Simulation summary

When Zr3GeO7 (R3m) is calculated with r2SCAN, of the electrons alone, at long wavelengths, the refractive index is 2.369 and the birefringence is 0.008.

We ran r2SCAN, of the electrons alone, at long wavelengths on ZnGeS2 (Pnma) and found that its refractive index is 2.615 and its birefringence is 0.131.

When tetragonal CsAuI3 perovskite (I4/mmm) is calculated with r2SCAN+rVV10, the electron effective mass is 0.20 electron masses.

We ran r2SCAN+rVV10 on tetragonal YSbSe (P4/nmm) and found that its field gradient Vzz at Sb is -39.10 10²¹ V/m², its asymmetry η of the gradient at Sb is 0.00 and its frequency of ¹²¹Sb's highest NQR line is 154.0 MHz.

When trigonal PdLi₂F₆ (P3̄1m) is calculated with r2SCAN+rVV10, the volume is 10.0 Å³ per atom. In the lab, PdLi2F6 (P21/c) shows a volume of 10.73 Å³/atom (diffraction).

We ran r2SCAN+rVV10 on orthorhombic ScCsBrCl₂ (Cmcm) and found that its width of the clear window above the lowest plasmon is 3.84 eV, its width of the hyperbolic range of photon energy is 1.39 eV, its chroma C* is 7, its lightness L* is 30, its redness a* is 7 and its yellowness b* is -1.

We ran r2SCAN, for the best-conducting or the mean polarisation on hexagonal PbTlSr (P6₃/mmc) and found that its energy of the lowest plasmon for the best-conducting or the mean polarisation is 10.17 eV.

We ran r2SCAN meta-GGA on cubic sodium molybdate (Fd3̄m) and found that its highest vibration at Γ, without the longitudinal shift is 910 cm⁻¹, its strongest Raman line between 700 and 1400 cm⁻¹ is 910 cm⁻¹, its scattering efficiency of the strongest Raman line between 700 and 1400 cm⁻¹ is 105.4 10⁻⁹ per cm and steradian, its scattering efficiency of all the Raman lines between 700 and 1400 cm⁻¹, longitudinal ones aside is 140.4 10⁻⁹ per cm and steradian and its share of the strongest Raman line between 700 and 1400 cm⁻¹ in the spectrum's area is 41 %. In the lab, it shows a highest zone-centre phonon of 888 cm⁻¹ (cubic spinel, powder, 300 K, Raman spectroscopy).

When tetragonal InLiI (P4/nmm) is calculated with r2SCAN+rVV10, the least plasma energy over polarisations is 0.00 eV, the share of sunlight that a flat surface absorbs is 42 %, the plasmonic quality −ε1/ε2 at 633 nm is 0.00, the reflectance at 633 nm is 46 %, the contrast of the reflectance between polarisations at 633 nm is 8 points and the transmittance of daylight through a film 10 nm thick is 26 %.

We ran r2SCAN meta-GGA on monoclinic Na₂VO₅B (Pm) and found that its magnetic moment is 0.00 μB per atom.

When orthorhombic Hf₂LiN₃ (Cmcm) is calculated with r2SCAN meta-GGA (remark: or more), the hole mass in the heaviest direction is 50 mₑ.

When Ta3Si2 (P4/mbm) is calculated with r2SCAN, for the best-conducting or the mean polarisation (remark: above a zero of ε1 at 1.36 eV that is too damped to count), the energy of the lowest plasmon for the best-conducting or the mean polarisation is 21.29 eV.

We ran a Pourbaix diagram (r2SCAN, with tabulated energies of ions and oxides) on D022 Pd₃Nb (pH: 7) and found that its driving force to decompose in water at pH 7 and 0.6 V is 1.06 eV per atom, its share of its atoms other than O and H that dissolve or leave as gas at pH 7 and 0.6 V is 0.0 % and its volume of the solids with oxygen that it turns into at pH 7 and 0.6 V, over its own is 0.7.

When rhombohedral AgSb₅Te₄ (R3̄m) is calculated with r2SCAN+rVV10, for the best-conducting or the mean polarisation (remark: above a zero of ε1 at 0.71 eV that is too damped to count), the energy of the lowest plasmon for the best-conducting or the mean polarisation is 17.53 eV.

When monoclinic W₂ScLuN₆ (Pc) (gap: HSE06, wavelength: 800, thickness: 500) is calculated with r2SCAN+rVV10, the calculated Kane energy of the transition across the least direct gap is 0.50 eV.

When orthorhombic NiLaNH (Pmmm) is calculated with r2SCAN meta-GGA, the volume is 12.6 Å³ per atom.

When MgAl3Te4I (P3m1) (carriers: electrons) is calculated with HSE06 with spin-orbit coupling where it matters, the electron effective mass is 0.42 electron masses.

We ran r2SCAN meta-GGA on trigonal MgGaCN₃ (P3m1) and found that its density is 3.69 g/cm³, its energy above competing phases is 215 meV/atom and its cohesive energy is 4.93 eV/atom.

We ran r2SCAN meta-GGA on tetragonal InAgCuHo (P4/nmm) (remark: 4f moments left out) and found that its magnetic moment is 0.00 μB per atom.

We ran r2SCAN meta-GGA on lakargiite (calcium zirconium oxide) and found that its electronic permittivity by r2SCAN is 4.27.

When hexagonal Zr₃RhTe₃ (P6₃/m) is calculated with r2SCAN+rVV10, the volume is 29.1 Å³ per atom.

We ran a calculation of effective masses (r2SCAN on HSE06's structure, without spin-orbit coupling) on ZnGa2SiN4 (I-42m) and found that its mean hole mass in r2SCAN is 1.58 mₑ, its density-of-states mass of the electrons is 0.26 mₑ, its electron mass in the lightest direction is 0.26 mₑ, its electron mass in the heaviest direction is 0.26 mₑ, its electrons' distance to the next band at their edge is 0.90 eV and its density-of-states mass of the holes is 4.92 mₑ.

When tetragonal BeCdTe₂ (I4̄2d) is calculated with an optimally tuned hybrid with spin-orbit coupling, the calculated band gap is 2.85 eV.

We ran GGA-PBE on cubic Re₂CrTi (Fm3̄m) (wavelength: 633, thickness: 10) and found that its mean absorption of a small sphere in water from 700 to 1350 nm is 3.2 μm² per μm³ and its mean ε2 of the transitions between bands from 800 to 2500 nm is 83.4.